Simulation summary

We ran r²SCAN+rVV10 on Ba2As2Se5 (P21) and found that its volume is 29 Å³ per atom. When Ba2As2Se5 (P21) is measured, the volume is 29.21 Å³/atom (293 K, diffraction).
When Bi2AgNi (No. 164) is calculated with r²SCAN+rVV10, the volume is 22 Å³ per atom.